Simulation summary

According to DFT (r2SCAN), Pb2CdSnTe4 (R-3m) has a volume per atom of 32.4 A^3/atom.

As measured, K2O (Fm-3m) has a volume of 22.22 Å³/atom (diffraction). According to hybrid DFT (HSE06), rhombohedral K₂O (R3̄m) has a volume per atom of 26.3 A^3/atom.

At the PET-OMAD-S+D3(BJ) (machine-learned potential) level, monoclinic Sb₂STe₂ (Cm) (at 6 GPa) shows a volume per atom of 23.7 A^3/atom.

According to DFT (PBEsol), hexagonal HfNiGa (P6̄2m) (+3% uniaxial strain along [0001]) has a volume per atom of 15.0 A^3/atom.